## triclinic Y$_{6}$CoBr$_{10}$ [P$\bar{1}$, #2], -2% uniaxial strain along [100]
DFT (PBEsol) results
remark: doubtful: the cells may differ in a second way, such as a distortion that only some of them made, so their differences needn't come from the stated change
volume: 30 Å³/atom

## rhombohedral Hg$_{2}$Zn$_{5}$S$_{6}$Te [R3m, #160], +2% biaxial strain in the (0001) plane
r²SCAN+D3(BJ) results
volume: 23 Å³/atom

## β-Li3PO4 [Pmn21], +0.8% uniaxial strain along [001]
DFT (PBE) results
volume: 10 Å³/atom
expt.: unstrained Li3PO4 (Pmn21): volume 9.72 Å³/atom (diffraction)

## orthorhombic MnVO$_{4}$ [Cmcm, #63], +3% uniaxial strain along [100]
DFT-LDA results
volume: 11 Å³/atom